Simulation summary

Compound, Symmetry, System, Theory, Remark, Result, experiment
RhAg3Pd2, P4/mmm, -, r2SCAN meta-GGA, -, density 11.12 g/cm³; mean distance to the nearest neighbour 2.769 Å; lattice constant a 2.769 Å; lattice constant c 12.45 Å; mean distance from the Ag site to its 12 nearest neighbours 2.825 Å, -
tetragonal AgCdSeF, "P4/nmm, No. 129", -, HSE06 hybrid DFT, doubtful: it includes the strain energy of another functional's geometry, formation energy -0.97 eV per atom, -
rhombohedral Mg₂YAsO₆, "R3, No. 146", "R3 ordering, 46% unlike pairs", HSE06 hybrid DFT, -, energy relative to the R3 order with 100% unlike pairs -15.59 meV/atom, -
tetragonal MnRh₅Cu₂, "I4/mmm, No. 139", -, HSE06 hybrid DFT, -, calculated band gap 0.00 eV, -
Cu2HgSnS4, I-42m, -3% biaxial strain in the (001) plane, PBEsol+D3(BJ), -, "energy relative to the unstrained cell 8.080 meV/atom; mean in-plane stress, positive in tension -2.142 GPa", -
monoclinic FeAsP, "P2/m, No. 10", -, r2SCAN meta-GGA, -, hole mass (harmonic mean over directions) 0.570 m_e, -
cubic Sn₃P₄, "P4̄3m, No. 215", -, revTPSS, -, hole mass (harmonic mean over directions) 0.395 m_e, -
rhombohedral Hg₂Zn₃S₃Te₂, "R3m, No. 160", -, vdW-DF3-opt1, -, calculated band gap 0.00 eV, -
monoclinic Hf₂SnSe₆, "C2/m, No. 12", fixed Hf₂TiSe₆ cell, r2SCAN+rVV10, -, mean distance to the nearest neighbour 2.640 Å; mean distance from the Sn site to its 6 nearest neighbours 2.687 Å, -
tetragonal La₂Pd₃CuGa₄, "P4̄m2, No. 115", -, r2SCAN meta-GGA, doubtful, density of states within about 0.2 eV of the Fermi level 0.595 states/eV per atom, -
orthorhombic Mg₃HfTi₂Ag₆, "Cmmm, No. 65", [100] axis strained uniaxially by -2%, r2SCAN meta-GGA, -, lattice constant a 4.261 Å; lattice constant b 12.97 Å; lattice constant c 7.778 Å; density 7.679 g/cm³; mean distance to the nearest neighbour 2.867 Å; shortest distance from Mg to its first shell of neighbours 2.857 Å, -
CrPt5, Cmmm, -, PBEsol+DMFT, -, largest lasting moment of a d shell in the paramagnet 3.151 μB; largest instantaneous moment of a d shell 3.480 μB, -
trigonal Bi₂Sb₄SeTe₈, "P3m1, No. 156", under +4.5% shear between [11̄00] and [112̄0], HSE06+D3, -, calculated smallest direct gap 0.403 eV; energy relative to the unstrained cell 5.121 meV/atom; shear stress 1.185 GPa, -
cubic silver tantalate, "Pm3̄m, No. 221", -, DFT (PBEsol), -, elastic constant C44 57.36 GPa; Poisson's ratio (Hill average) 0.319; longitudinal speed of sound in a polycrystal 6.176 km/s; transverse speed of sound in a polycrystal 3.185 km/s; elastic Debye temperature 459.0 K, -
rhombohedral Ge₄STe₃, "R3m, No. 160", biaxially strained by +0.5% in the (0001) plane, TPSSh, -, calculated smallest direct gap 0.648 eV, -
tetragonal Ni₃Pd, "I4/mmm, No. 139", spin polarization neglected, OFR2, -, density of states within about 0.4 eV of the Fermi level 2.239 states/eV per atom, -
rhombohedral Sb₂Sc₂Se₃Te₃, "R3m, No. 160", biaxially strained by -1.5% in the (0001) plane, HSE06+D3, -, volume 27.1 Å³ per atom, -
hexagonal MoPt₃, "P6₃/mmc, No. 194", -, r2SCAN meta-GGA, -, volume 15.2 Å³ per atom, -
2H-YCuO₂, -, biaxially strained by -1.2% in the (101̄0) plane, DD-RSH-CAM, -, calculated smallest direct gap 4.899 eV, -
monoclinic potassium magnesium phosphate, "P2₁/c, No. 14", -, DFT (PBEsol), -, volume 14.8 Å³ per atom, -
monoclinic ZrTa₂Mo₂C₅, "C2/m, No. 12", biaxially strained by +1% in the (100) plane, DFT (PBEsol), -, "density of states within about 0.2 eV of the Fermi level 0.257 states/eV per atom; energy relative to the unstrained cell 3.825 meV/atom; mean in-plane stress, positive in tension 5.729 GPa", -
VMo6Cr, Cmmm, -, WC, -, density of states within about 0.2 eV of the Fermi level 0.623 states/eV per atom, -
SnGe5Si2, Pmm2, -, r2SCAN meta-GGA, -, calculated band gap 0.18 eV, -
ZnSnSb2, I-42d, -3% biaxial strain in the (110) plane, HSEsol+SOC, -, "calculated smallest direct gap 0.380 eV; energy relative to the unstrained cell 18.76 meV/atom; mean in-plane stress, positive in tension -3.322 GPa", unstrained ZnSnSb2 (I-42d): band gap = 0.4 eV
trigonal Ta₃NbW₂C₃, "P3m1, No. 156", "P3m1 ordering, 12% unlike pairs", DFT (PBEsol), -, elastic constant C33 530.2 GPa; elastic constant C44 140.4 GPa; energy relative to the P3m1 order with 0% unlike pairs -8.896 meV/atom; Poisson's ratio (Hill average) 0.268; longitudinal speed of sound in a polycrystal 5.813 km/s; transverse speed of sound in a polycrystal 3.273 km/s, -
monoclinic AsFCl₂, "Cm, No. 8", -, rev-vdW-DF2, -, formation energy -1.26 eV per atom, -
rhombohedral In₄Al₃P₄As₃, "R3m, No. 160", 1.5 GPa, DFT (PBEsol), -, electron effective mass 0.09 electron masses, -
tetragonal CaIr₂In₂, "I4/mmm, No. 139", [001] axis strained uniaxially by +3%, TPSS, -, "density of states within about 0.2 eV of the Fermi level 0.472 states/eV per atom; energy relative to the unstrained cell 4.460 meV/atom; uniaxial stress, positive in tension 2.353 GPa", -
monoclinic Au₇In₂Ga₂, "C2/m, No. 12", biaxially strained by -0.5% in the (001) plane, HSE06 hybrid DFT, -, calculated band gap 0.00 eV, -
monoclinic Na₂NiSnO₄, "P2/m, No. 10", magnetic ordering: UUD, MS-PBEl, -, magnetic moment 0.08 μB per atom, -
BiNbO4, P-1, -0.5% biaxial strain in the (010) plane, DFT (PBEsol), -, "energy relative to the unstrained cell 0.495 meV/atom; mean in-plane stress, positive in tension -0.965 GPa", -
hexagonal W₂TiO₆, "P6̄m2, No. 187", -, TM, doubtful: it includes the strain energy of another functional's geometry, formation energy -2.11 eV per atom, -